Ta6Cr2FeCo3 (space group Immm) by GGA-PBEsol -> bulk elastic modulus 236 GPa
orthorhombic LaYC₄ (space group Cmmm, #65) by r²SCAN -> bulk elastic modulus 106 GPa
tetragonal Au₆LiAgZn₄ (space group I4/mmm, #139) by PET-OMAD-S (machine-learned potential) (remark: doubtful: it relaxed to a cell whose proportions differ from the given one's by over 8%) -> bulk elastic modulus 120 GPa
orthorhombic CaTlAlS₄ (space group Cmcm, #63) by GGA-PBEsol -> bulk elastic modulus 53 GPa
monoclinic magnesium tungsten oxide (MgWO₄) (space group C2/c, #15) by rVV10 -> bulk elastic modulus 62 GPa [lab value: MgWO4 (wolframite, P2/c): bulk modulus 160 GPa (powder, high-pressure x-ray diffraction)]
trigonal ZnGeS₂ (space group P3m1, #156) by rev-vdW-DF2 -> bulk elastic modulus 57 GPa
trigonal GaPbIO₆ (space group P312, #149) by MACE-MPA-0 (machine-learned potential) -> bulk elastic modulus 82 GPa
rhombohedral TiSiC₂ (space group R3m, #160) by LDA -> bulk elastic modulus 203 GPa